With PET-OMat-S (machine-learned potential), we obtain for Zr4PSe5 [C2/m] (remark: without LO-TO splitting) a highest Γ-point phonon frequency of 385 cm⁻¹.
With TM, we obtain for Ca3Sc2ZrO9 [P-3m1] a DOS near E_F (about ±0.4 eV) of 0.727 states/eV per atom.
With r2SCAN+D3(BJ), we obtain for the cesium magnesium cadmium phosphide CsMg3CdP3 [Pmm2, No. 25] (lattice fixed to that of CsMg3CdAs3) (remark: doubtful) a hole conductivity effective mass (directional harmonic mean) of 1.215 m₀.
With r2SCAN, we obtain for WMo3 [Fm-3m] (at 5 GPa) a computed E_g of 0.00 eV.
With PET-OMAD-S (machine-learned potential), we obtain for the Ba-Pd-Sn compound BaPdSn2 [Pnma, No. 62] a formation energy per atom of -0.65 eV atom⁻¹.
With PBEsol, we obtain for the cesium rubidium rhenium oxide CsRb2ReO4 [I-4, No. 82] a G_H of 12.06 GPa, an E_VRH of 31.82 GPa, a C11 of 68.02 GPa, a C12 of 25.91 GPa, a C13 of 22.59 GPa and a C33 of 25.33 GPa.
With TASK, we obtain for Na2CN2 [C2/m, No. 12] (biaxially strained by -1% in the (001) plane) (remark: doubtful: the differences between the cells may be largely numerical noise or rounding) a computed minimum direct energy gap of 5.851 eV.
Calculations on rock-salt LaS with r2SCAN yield a mean atomic volume of 25.5 Å^3/atom. Measurements on it find a volume of 25.08 Å³/atom (diffraction).
With HSE06, we obtain for VFeGa [I4mm] a min. optical phonon freq. at Γ (imag. as negative) of 159.1 cm⁻¹.
Calculations on PbSb2O6-type SrSb2O6 with PBEsol yield a crystal density of 5.412 g/cm3, a mean nearest-neighbour distance of 2.066 Å, a lattice constant a of 5.304 Å, a lattice parameter c of 5.378 Å and a mean Sr-site bond distance (CN = 6) of 2.540 Å. In experiments on it, a = 5.272, c = 5.366 Å (294 K, diffraction).
With PET-OMAD-S (machine-learned potential), we obtain for LiAgInTaTe4 [P222, No. 16] a formation energy per atom of -0.18 eV atom⁻¹.
Calculations on C10H6B2F4N4 [C2/m, No. 12] (under 4 GPa) with MACE-MPA-0+D3(BJ) (machine-learned potential) yield a mean atomic volume of 9.4 Å^3/atom. Experiment gives C10H6B2F4N4 (C2/m) at ambient pressure a volume of 10.73 Å³/atom (150 K, diffraction).
Calculations on the Fe-Ni compound Fe7Ni [Pmmm, No. 47] with PBEsol yield a largest Ni–ligand distance in the first coordination shell of 2.437 Å.
Calculations on the Mg-Sc-Ir compound MgScIr4 [F-43m, No. 216] with LDA (remark: without LO-TO splitting) yield a highest Γ-point phonon frequency of 286 cm⁻¹.
Calculations on In3AsS3 [Cm, No. 8] ((010) biaxial strain, ε_∥ = -2.25%, ε_⊥ = 0) with PBEsol yield an elastic strain energy of 7.002 meV per atom and a ⟨σ_∥⟩ (tension positive) of -1.589 GPa.
With r2SCAN, we obtain for the Cs-Au-Bi compound Cs2AuBi [Cmcm, No. 63] a K_0 of 13 GPa.
Calculations on the iron aluminum silicide Fe4AlSi3 [P4/mmm, No. 123] with LDA yield a DOS near E_F (about ±0.2 eV) of 0.448 states/eV per atom.
With MS-PBEl, we obtain for Ba2NiSi3 [P-62m] a DOS near E_F (about ±0.4 eV) of 0.347 states/eV per atom.
Calculations on Pb2CGe [R3m, No. 160] (-0.75% uniaxial strain parallel to [0001]) with r2SCAN yield a lattice constant a of 4.100 Å, a lattice parameter c of 20.70 Å, a crystal density of 8.251 g/cm3, a mean nearest-neighbour distance of 2.423 Å, a d_min(Ge–first shell) of 2.656 Å and a largest Ge–ligand distance in the first coordination shell of 2.756 Å.
With LDA+U, we obtain for MnBr2Cl [Ama2, No. 40] a DOS near E_F (about ±0.2 eV) of 0.795 states/eV per atom, a DOS spin polarization near E_F of 98.75 % and a maximum spin magnetic moment on a single atom of 4.162 μB.
With PBEsol, we obtain for the Sc-Rh-Pt-Sn compound ScRhPtSn [I-4m2, No. 119] ((110) biaxial strain, ε_∥ = +4.5%, ε_⊥ = 0) a DOS near E_F (about ±0.2 eV) of 0.518 states/eV per atom, an average Fermi velocity of 2.567 10⁵ m/s, an elastic strain energy of 75.72 meV per atom and a ⟨σ_∥⟩ (tension positive) of 14.59 GPa.
With LDA, we obtain for hcp Ar (under 1 GPa) a conduction-band effective mass of 0.47 m₀. Measurements on Ar (solid, Fm-3m) at ambient pressure find an electron mass of 0.5 m_e (from Wannier series of Xe impurity, impurity exciton spectra).
Calculations on the mercury zinc oxide Hg2ZnO3 [Cmc21, No. 36] with PBEsol (remark: without LO-TO splitting) yield a highest Γ-point phonon frequency of 510 cm⁻¹.
Calculations on GeSi4C2 [R3m, No. 160] (biaxially strained by +0.5% in the (0001) plane) with HSE06 yield a mean atomic volume of 14.4 Å^3/atom.
With r2SCAN, we obtain for the Ti-Ag compound Ti2Ag3 [I4/mmm, No. 139] a net magnetic moment μ of 0.45 μB/atom.
With CHGNet 0.3.0 (machine-learned potential), we obtain for the titanium nickel fluoride Ti2NiF9 [P-3m1, No. 164] a K_0 of 91 GPa.
With vdW-DF2, we obtain for the zirconium tin sulfide ZrSnS4 [P-4m2, No. 115] (-3% uniaxial strain parallel to [001]) a mean atomic volume of 25.5 Å^3/atom.
With PBEsol, we obtain for the Fe-Ir-Co compound FeIr2Co [Pmmn, No. 59] (biaxially strained by +2% in the (001) plane) (remark: doubtful) a net magnetic moment μ of 0.64 μB/atom.
Calculations on the Nb-W compound NbW7 [P4/mmm, No. 123] (under 4 GPa) with OFR2 yield a mean atomic volume of 15.7 Å^3/atom.
With WC, we obtain for TaFe6Ga [P4/mmm] a DOS near E_F (about ±0.2 eV) of 0.792 states/eV per atom, a DOS spin polarization near E_F of -37.14 % and a maximum spin magnetic moment on a single atom of 2.050 μB.
Calculations on Co5TlF12 [Cmmm] with r2SCAN yield a maximum spin magnetic moment on a single atom of 2.770 μB.
Calculations on the magnesium lead zinc selenide MgPbZn2Se4 [I-42m, No. 121] with PBEsol yield a C44 of -4.13 GPa.